Calculated properties

Task: estimate the r²SCAN result for HgSiTe₄Zn [I-4, #82].
Answer: formation energy -0.3 eV/atom

Q: What does r²SCAN give for Lu2Sc2Zr3O12 [P1]?
A: The density is 6.50 g/cm^3, the signed distance to the hull of all other phases (positive above) is 27 meV per atom and the atomization energy per atom is 7.36 eV/atom.

Task: estimate the r2SCAN+rVV10 result for CdLi₂P₂Zn [P3m1, #156].
Answer: total magnetic moment per atom 0.0 Bohr magnetons per atom

Q: What does r²SCAN give for Th2AuAl3 [P6/mmm]?
A: The bulk elastic modulus is 92 GPa.

Task: estimate the r²SCAN result for CoNi₄O₈P [I-4m2, #119] (species: O2, start: crystal).
Answer: mass loss as O₂ in the first decomposition step 2.5 %

Q: What does HSE give for Cl₆LaRb₃ [R-3c, #167]?
A: The formation energy is -2.3 eV/atom.

Task: estimate the r²SCAN result for CuFe₂InSe₄ [I-42m, #121].
Answer: total magnetic moment per atom 0.0 Bohr magnetons per atom

Q: What does r²SCAN give for NaSbTe₂ [Fdd2, #43]?
A: The calculated bandgap energy is 0.9 eV.
As measured, NaSbTe2 (alloy, Fm-3m) has a band gap of 0.47 eV.

Task: estimate the r2SCAN+U result for F₅FeMn [C2/c, #15].
Answer: site magnetic moment (max.) 4.14 Bohr magnetons, magnetisation μ_0M 0.00 T and ferromagnetic stabilization energy relative to the lowest competing magnetic order -86 meV per magnetic atom

Task: estimate the r²SCAN result for Cl₃CsNb [P6₃/mmc, #194].
Answer: formation energy -1.7 eV/atom

Q: What does r²SCAN give for CuNa₄O₄ [C2/m, #12]?
A: The site magnetic moment (max.) is 0.23 Bohr magnetons, the magnetisation μ_0M is 0.10 T and the ferromagnetic stabilization energy relative to the lowest competing magnetic order is -0.1 meV per magnetic atom.

Task: estimate the r2SCAN+rVV10 result for HgPd₂Te [Fm-3m, #225].
Answer: total magnetic moment per atom 0.0 Bohr magnetons per atom

Task: estimate the r²SCAN result for Ag₂AuGd₆ [P-62m, #189].
Answer: calculated bandgap energy 0.0 eV

Q: What does r²SCAN give for Ba2CoSbO6 [P4/mmm]?
A: The total magnetic moment per atom is 0.0 Bohr magnetons per atom.

Task: estimate the r2SCAN+rVV10 result for CCa₂I₂N₂ [C2/m, #12].
Answer: total magnetic moment per atom 0.0 Bohr magnetons per atom

Q: What does r²SCAN give for F₅LiNa₄ [Imm2, #44]?
A: The formation energy is -3.0 eV/atom.